Calculated properties

Ag3CuAl4 (space group P4/mmm) by DFT-HSE06 -> density of states within about 0.2 eV of the Fermi level 0.314 states/eV per atom
Ti2VSi3 (space group Amm2), at 8 GPa by mBEEF -> density of states within about 0.2 eV of the Fermi level 0.507 states/eV per atom
CoAlSi (space group F-43m) by DFT-HSE06 -> density of states within about 0.2 eV of the Fermi level 0.456 states/eV per atom, mean Fermi velocity 8.060 10⁵ m/s
As2Sb2S3 (space group R-3m) by TASK -> density of states within about 0.2 eV of the Fermi level 0.112 states/eV per atom
beta-MoB, (001) biaxial strain, ε = +0.8% by DFT-PBEsol -> density of states within about 0.2 eV of the Fermi level 0.465 states/eV per atom, mean Fermi velocity 5.770 10⁵ m/s, energy relative to the unstrained cell 2.516 meV/atom, mean in-plane stress, positive in tension 4.831 GPa
NbTa2Mo (space group Fm-3m) by r²SCAN-L -> density of states within about 0.2 eV of the Fermi level 1.152 states/eV per atom, mean Fermi velocity 5.625 10⁵ m/s
TaSn2S2Se4 (space group P3m1) by r²SCAN+rVV10 -> density of states within about 0.2 eV of the Fermi level 0.266 states/eV per atom, shear modulus (Hill average) 22.88 GPa, Young's modulus (Hill average) 56.91 GPa, elastic constant C11 129.9 GPa, elastic constant C12 35.55 GPa, elastic constant C13 11.34 GPa
CaLi2InS4 (space group I-42m), at the lattice parameters of CaAg2InS4 by DFT-PBEsol -> density of states within about 0.2 eV of the Fermi level 0.880 states/eV per atom
CoNi3 (space group R-3m), (0001) biaxial strain, ε = +2.4% by DFT-HSE06 -> density of states within about 0.2 eV of the Fermi level 0.394 states/eV per atom, spin polarisation near the Fermi level -43.07 %, largest spin moment on one atom 2.019 μB, energy relative to the unstrained cell 14.29 meV/atom, mean in-plane stress, positive in tension -1.337 GPa [lab value: unstrained CoNi3 (alloy, Fm-3m): ordered moment = 1.9 μB (for Co, neutron diffuse scattering)]
La3As2Bi (space group P-3m1) by LDA+U -> density of states within about 0.2 eV of the Fermi level 0.220 states/eV per atom
Hf2ZrRh (space group P4/mmm), +1.6% strain along the [110] axis, no transverse cell relaxation by r²SCAN+SOC -> density of states within about 0.2 eV of the Fermi level 0.901 states/eV per atom, mean Fermi velocity 3.413 10⁵ m/s, energy relative to the unstrained cell 3.218 meV/atom, uniaxial stress, positive in tension 3.155 GPa
CaNi4SiP2 (space group P4/mmm) by DFT-PBEsol -> density of states within about 0.2 eV of the Fermi level 0.587 states/eV per atom, shear modulus (Hill average) 65.22 GPa, Young's modulus (Hill average) 170.9 GPa, elastic constant C11 260.6 GPa, elastic constant C12 79.87 GPa, elastic constant C13 105.0 GPa
LaYGaZn (space group F-43m), at the lattice parameters of LaYGaAl by HSE12 -> density of states within about 0.2 eV of the Fermi level 0.473 states/eV per atom, mean Fermi velocity 4.876 10⁵ m/s
NbAu (space group P4/mmm) by DFT-r2SCAN -> density of states within about 0.2 eV of the Fermi level 0.739 states/eV per atom, mean Fermi velocity 5.770 10⁵ m/s
Zr2Zn (space group I4/mmm) by DFT-HSE06 -> density of states within about 0.2 eV of the Fermi level 0.656 states/eV per atom, mean Fermi velocity 4.274 10⁵ m/s
B4N3As (space group P3m1), (0001) biaxial strain, ε = +1.2% by BLYP -> density of states within about 0.2 eV of the Fermi level 0.098 states/eV per atom, mean in-plane stress, positive in tension 5.837 GPa